K2B2S7 (C2/c): theory against experiment

### Volume
| source | value | notes |
|---|---|---|
| r²SCAN+rVV10 | 22.1 Å³/atom | calculated |
| r2SCAN meta-GGA | 23.01 Å³/atom | calculated |
| expt. | 22.50 Å³/atom | diffraction |